{"formula": "KTaS3", "sg": "No. 221", "xc": "r2SCAN+rVV10", "Poisson's ratio (Hill average)": 0.272, "longitudinal speed of sound in a polycrystal [km/s]": 5.819, "transverse speed of sound in a polycrystal [km/s]": 3.256, "elastic Debye temperature [K]": 382.1}
{"formula": "B2 RhAl", "case": "ε_[111] = -0.5%, uniaxial", "xc": "DFT-PBEsol", "resistivity from phonons at 300 K (in the basal plane) [μΩ cm]": 4.331, "resistivity from phonons at 300 K (along c) [μΩ cm]": 4.294, "electron-phonon coupling constant λ": 0.116, "electrons' mean free path at 300 K [nm]": 56.34}
{"formula": "zinc-blende AlP", "sg": "F-43m", "case": "+1.6% uniaxial strain along [001]", "xc": "DFT-PBEsol", "computed band gap [eV]": 1.39, "measured": "unstrained AlP (zincblende, F-43m): band gap 2.43 eV (300 K, indirect)"}
{"formula": "CdSc2Se4", "sg": "No. 82", "xc": "DFT-PBEsol", "volume [Å³/atom]": 28.6}
{"formula": "C54 TiSi2", "sg": "Fddd", "case": "+1.5% uniaxial strain along [010]", "xc": "DFT-PBEsol", "lattice constant a [Å]": 4.756, "lattice constant b [Å]": 8.304, "lattice constant c [Å]": 8.492, "density [g/cm³]": 4.121, "mean distance to the nearest neighbour [Å]": 2.523, "shortest distance from Ti to its first shell of neighbours [Å]": 2.536, "measured": "TiSi2 (Fddd): a = 4.8, b = 8.27, c = 8.55 Å (quoted from Rosenkranz and Frommeyer, on the paper's own axes); unstrained TiSi2 (orthorhombic, Fddd): density 4 g/cm³"}
{"formula": "alpha-Bi", "xc": "DFT-PBEsol", "bulk modulus [GPa]": 39, "measured": "bulk modulus 31.3 GPa (293 K)"}
{"formula": "Ge2Si", "sg": "No. 141", "xc": "HSE06@PBE", "computed smallest direct gap [eV]": 1.018}
{"formula": "CsAu", "sg": "No. 221", "case": "-3.6% strain along [001], no Poisson relaxation", "xc": "DFT-PBEsol", "hole mass (harmonic mean over directions) [m_e]": 0.117, "energy relative to the unstrained cell [meV/atom]": 3.451, "uniaxial stress, positive in tension [GPa]": -0.838}
{"formula": "LaPdPb2", "sg": "No. 123", "xc": "PET-OMAD-S (machine-learned potential)", "shear modulus (Hill average) [GPa]": 20.48, "Young's modulus (Hill average) [GPa]": 55.52, "highest zone-centre vibration of the computed cell [cm⁻¹]": 143.3, "Poisson's ratio (Hill average)": 0.356, "longitudinal speed of sound in a polycrystal [km/s]": 2.903, "transverse speed of sound in a polycrystal [km/s]": 1.373}
{"formula": "zinc-blende ZnSe", "sg": "F-43m", "case": "-1% uniaxial strain along [111]", "xc": "MACE-MPA-0 (machine-learned potential)", "volume [Å³/atom]": 23.6, "measured": "unstrained ZnSe (F-43m): volume 22.76 Å³/atom (diffraction)"}
{"formula": "ordered In0.5Al0.5N", "sg": "No. 166", "xc": "revPBE", "remark": "doubtful", "hole mass (harmonic mean over directions) [m_e]": 0.711}
{"formula": "ordered K2Te0.25Se0.75", "sg": "No. 221", "xc": "DFT-PBEsol", "computed band gap [eV]": 2.07}
{"formula": "defect chalcopyrite CdGa2Se4", "sg": "No. 82", "xc": "PET-OMAD-S (machine-learned potential)", "volume [Å³/atom]": 25.3, "measured": "volume 25.28 Å³/atom (diffraction)"}
{"formula": "HfAl3", "sg": "No. 69", "xc": "PET-OMAD-S (machine-learned potential)", "bulk modulus [GPa]": 104}
{"formula": "CaMg2As2", "sg": "P-3m1", "xc": "PET-MAD-S 1.6 (machine-learned potential)", "volume [Å³/atom]": 23.3, "measured": "volume 23.26 Å³/atom (diffraction)"}
{"formula": "CsCl-type RuAl", "case": "ε_[110] = -1.6%, uniaxial", "xc": "PW91", "density of states within about 0.2 eV of the Fermi level [states/eV per atom]": 0.765, "mean Fermi velocity [10⁵ m/s]": 5.698}